Calculated properties

## rhombohedral ordered PbS0.4Se0.6 (R-3m)
PET-OMat-S (machine-learned potential) results
VRH shear modulus G: 24.02 GPa
VRH-averaged elastic modulus E: 61.63 GPa
elastic tensor component C11: 78.26 GPa
elastic tensor component C12: 26.60 GPa
elastic tensor component C13: 37.64 GPa
elastic tensor component C33: 65.59 GPa

## monoclinic Sr6Ru2ZnO12 (C2/m), +2.4% biaxial strain in the (001) plane
DFT (PBEsol) results
cell length a: 16.82 angstrom
unit cell dimension b: 5.605 angstrom
lattice constant c: 6.805 angstrom
crystallographic density Dx: 5.593 g/cm3
avg. NN distance rNN: 2.085 angstrom
shortest Sr–neighbor distance in the first coordination shell: 2.380 angstrom

## cubic double perovskite Sr2GaTaO6
DFT (PBEsol) results
computed minimum direct band gap: 3.935 eV

## monoclinic AuGaSSe (Cm)
r2SCAN+D3(BJ) results
mean Fermi velocity ⟨vF⟩: 2.868 10⁵ m/s

## HfSnO4 (P21/m)
PBE0@PBE results
computed band-gap energy: 5.1 eV

## trigonal Pb2CdSeTe2 (P-3m1)
PET-OMat-S (machine-learned potential) results
formation energy per atom: -0.4 eV per atom

## orthorhombic GeS (Pnma), -1% biaxial strain in the (100) plane
rev-vdW-DF2 results
orientationally averaged effective hole mass (harmonic average): 0.457 m0
strain energy Es: 1.623 meV per atom
mean in-plane normal stress in the tension-positive convention: -1.114 GPa
measured: unstrained GeS (orthorhombic layered, Pnma): hole mass = 1.59 m_e (along b, 77 K, ARPES)

## rhombohedral HfSiGe2 (R3m)
DFT (PBEsol) results
average volume per atom: 24 Å³/atom

## rhombohedral ordered Sc0.75In0.25N (R-3m)
PBE0 results
computed band-gap energy: 2.4 eV

## rhombohedral ordered In0.4Ga0.4Al0.2N (R3m), +3% uniaxial strain along [11-20], other dimensions held
DFT-LDA results
orientationally averaged effective hole mass (harmonic average): 0.734 m0
strain energy Es: 10.79 meV per atom
longitudinal stress in uniaxial tension (+) or compression (−): 11.11 GPa

## tetragonal PtNiSi (I-4m2)
MACE-MPA-0 (machine-learned potential) results
average volume per atom: 14 Å³/atom

## trigonal InGaAl4N6 (P3m1)
DFT (PBEsol) results
average volume per atom: 11 Å³/atom